Calculated properties

According to LC-ωPBE, anticotunnite lithium oxide (+1.6% uniaxial strain along [100]) has a calculated E$_{gap}$ of 13.20 eV. In experiments on unstrained Li2O (Fm-3m), the band gap is 8.0 eV.

According to HSE06, LiAg2Si (Fm-3m) (on the lattice of LiCu2Si) has a calculated E$_{gap}$ of 0.00 eV.

According to r2SCAN, Pb$_{2}$Ge$_{3}$C (Cm, no. 8) has a cell volume per atom of 24.0 A^3/atom.

According to MACE-MPA-0 (machine-learned potential), Li$_{2}$Pb (Cmcm, no. 63) (remark: without LO-TO splitting) has a highest optical phonon frequency at Γ of 331 cm⁻¹.

At the r2SCAN level, ZnPbHg$_{2}$SeTe$_{3}$ (Pmm2, no. 25) shows a cell volume per atom of 34.1 A^3/atom.

At the LDA level, Rb$_{3}$Ag$_{3}$Sb$_{2}$ (R$\bar{3}$m, no. 166) shows a cell volume per atom of 30.8 A^3/atom.

At the MS-PBEl level, FeIrRhGe (F$\bar{4}$3m, no. 216) shows a formation energy per atom of -0.24 eV/atom.

At the PBEsol level, MgCrCl$_{6}$ (R$\bar{3}$, no. 148) shows a cell volume per atom of 20.7 A^3/atom.

According to HSE06, AuBe5-type ZrNi$_{5}$ has a calculated E$_{gap}$ of 0.00 eV. Measurements on it find a band gap of 0 eV (AuBe5 type, a metal, no gap).

At the PBEsol level, Sc$_{2}$NiTl (P4/mmm, no. 123) shows a lowest zone-centre optic mode frequency (negative when imaginary) of 81.59 cm⁻¹.

According to PET-MAD-S 1.6 (machine-learned potential), MoPtAl$_{2}$ (P4/mmm, no. 123) (-3% biaxial strain in the (001) plane, other dimensions held) has an energy relative to the unstrained structure of 39.76 meV atom⁻¹ and a mean in-plane stress σ$_{∥}$ (positive = tensile) of -15.72 GPa.

According to PBEsol, TaNiP (P$\bar{6}$m2, no. 187) (remark: doubtful) has an ab-plane electron-phonon resistivity at room temperature of 51.66 micro-ohm cm, a phonon-limited resistivity along the c axis at room temperature of 50.42 micro-ohm cm, a λ$_{ep}$ of 0.183 and a mean free path of electrons at room temperature of 14.38 nm.

At the MS1 level, Cu$_{2}$Ga$_{2}$STe$_{3}$ (C2, no. 5) shows a calculated lowest direct band-gap energy E$_{dir}$ of 0.574 eV.

At the MACE-MPA-0+D3(BJ) (machine-learned potential) level, MgCd$_{2}$Zn$_{3}$Se$_{6}$ (Cm, no. 8) shows a lowest zone-centre optic mode frequency (negative when imaginary) of 33.77 cm⁻¹.

At the PBEsol level, NiFe$_{2}$ZnN (P4/mmm, no. 123) shows a K$_{0}$ of 197 GPa.

According to optB86b-vdW, NaLiBe$_{2}$P$_{2}$ (P$\bar{3}$m1, no. 164) has a cell volume per atom of 15.4 A^3/atom.

At the r2SCAN level, TiRu$_{3}$ (Pm$\bar{3}$m, no. 221) (remark: without LO-TO splitting) shows a highest optical phonon frequency at Γ of 233 cm⁻¹.

According to PBEsol, CsAgSi2 (P42/mmc) has a hole effective mass (harmonic mean over directions) of 0.543 m0 and a highest phonon frequency at q = 0 for the cell used in the calculation of 698.0 cm⁻¹.

At the r2SCAN level, Mg$_{4}$InGaP$_{2}$N$_{8}$ (Pm, no. 6) shows a formation energy per atom of -0.91 eV/atom.

According to HSE06, GaAl$_{2}$B$_{2}$P$_{5}$ (R3m, no. 160) (on the lattice of GaAl2B2As5) has a calculated E$_{gap}$ of 1.56 eV.

According to r2SCAN, Cs$_{2}$TiBr$_{5}$I (I4mm, no. 107) (-1% biaxial strain in the (110) plane) has a calculated E$_{gap}$ of 1.34 eV.

At the LDA level, half-Heusler HfPtGe shows a formation energy per atom of -1.00 eV/atom.

At the PBEsol+DMFT level, Sr$_{4}$CoAu (P4/mmm, no. 123) shows a max. long-lived d moment (PM state) of 0.676 μB, a maximum short-time (τ = 0) d-shell moment of 1.262 μB and a mass enhancement factor of 1.889.

According to r2SCAN, Sc4ZrRh (P4/mmm) has an ab-plane electron-phonon resistivity at room temperature of 62.98 micro-ohm cm, a phonon-limited resistivity along the c axis at room temperature of 154.9 micro-ohm cm, a λ$_{ep}$ of 0.604 and a mean free path of electrons at room temperature of 2.339 nm.

At the r²SCAN+D3(BJ)-ATM level, CaBi$_{2}$SnO$_{6}$ (R3, no. 146) (-0.5% uniaxial strain along [11-20]) shows a mean electronic dielectric constant ε$_{∞}$ of 5.037 and a n$_{avg}$ (long-wavelength limit, mean over directions) of 2.244.

At the MACE-MPA-0 (machine-learned potential) level, AlN (P42/mnm) shows a formation energy per atom of -1.42 eV/atom. Measurements on AlN (P63mc) find a formation enthalpy of -76.5 kcal/mol (298 K).

At the PET-OMat-S+D3(BJ) (machine-learned potential) level, tetradymite-type Bi2Te2Se (R-3m) (-1.5% uniaxial strain along [1-100]) shows a lowest zone-centre optic mode frequency (negative when imaginary) of 38.49 cm⁻¹.

According to rev-vdW-DF2, Ag$_{3}$Pd (Pm$\bar{3}$m, no. 221) has a formation energy per atom of -0.06 eV/atom.

At the PBEsol level, MgAlGaSnAs$_{4}$ (I$\bar{4}$, no. 82) (at 1 GPa) shows a lowest zone-centre optic mode frequency (negative when imaginary) of 63.37 cm⁻¹.

According to HSE06, AgHg$_{2}$AlTe$_{4}$ (I$\bar{4}$2m, no. 121) (at 1.5 GPa) has a volumetric strain of -3.191 %.

At the G0W0+BSE level, AuAlS$_{2}$ (R$\bar{3}$m, no. 166) shows a n(589 nm) with excitonic effects of 2.995.

At the PET-MAD-S 1.6+D3(BJ) (machine-learned potential) level, Ca$_{3}$SeC$_{3}$ (P$\bar{6}$m2, no. 187) (-1% biaxial strain in the (0001) plane) shows a cell volume per atom of 18.4 A^3/atom.